Compound	Symmetry	Case	observed	Functional	Remark	Result
Au2Ag6Bi	Immm	+2.25% shear strain between [100] and [001]	-	r²SCAN	-	mean distance to the nearest neighbour 2.845 Å; shortest distance from Au to its first shell of neighbours 2.896 Å; longest distance from Au to its first shell of neighbours 3.093 Å
Ni9ZnP2	P4/mmm	-	-	SevenNet-0 (machine-learned potential)	-	volume 11 Å³/atom
TiRu3	Imm2	-	-	mBEEF	-	density of states within about 0.2 eV of the Fermi level 0.925 states/eV per atom; mean Fermi velocity 3.743 10⁵ m/s
CoPd2AuIn2	P-4m2	-	-	LDA	-	magnetic moment 0.2 μB/atom
Y6FeO12	R-3	-	-	MACE-MPA-0 (machine-learned potential)	without LO-TO splitting	highest zone-center phonon 534 cm-1
Mg2TeO5	C2/c	-	-	HSE06	doubtful: it includes the strain energy of another functional's geometry	formation energy -2.0 eV/atom
rock-salt InN	Fm-3m	-2.4% biaxial strain in the (001) plane	InN (F-43m): highest zone-centre phonon = 457 cm⁻¹ (film, Raman scattering)	PBEsol	without LO-TO splitting	highest zone-center phonon 361 cm-1
Ba2ZnS3	Pnma	+1.6% biaxial strain in the (001) plane, other dimensions held	-	r²SCAN	-	hole mass (harmonic mean over directions) 0.819 m_e; energy relative to the unstrained cell 4.274 meV/atom; mean in-plane stress, positive in tension 1.557 GPa
CaPt2GaPb	P4/nmm	-0.8% biaxial strain in the (001) plane	-	r²SCAN	-	strain normal to the (001) plane 1.075 %
Bi2Si2O7	C2/m	-0.5% biaxial strain in the (001) plane	-	evGW0@r2SCAN	-	theoretical band gap 4.1 eV
Mn6In2N	P4/mmm	-	-	LDA	-	theoretical band gap 0.0 eV
NpAlGa	P6/mmm	P6/mmm order with 20% unlike pairs	-	HISS	-	density of states within about 0.4 eV of the Fermi level 0.499 states/eV per atom; spin polarisation near the Fermi level 18.66 %; largest spin moment on one atom 3.781 μB
Pt3Ag5	Cmmm	+4.5% shear strain between [100] and [010]	-	r²SCAN	-	theoretical band gap 0.0 eV
ScRh2CoB	P4/mmm	-	-	PET-OMat-S (machine-learned potential)	-	volume 13 Å³/atom
In4AlP4Sb	Imm2	at 2 GPa	-	PBEsol	doubtful	extinction coefficient at 589 nm 0.542
YbPt3B2	P6/mmm	-	-	PBEsol+SOC	-	density of states within about 0.2 eV of the Fermi level 0.272 states/eV per atom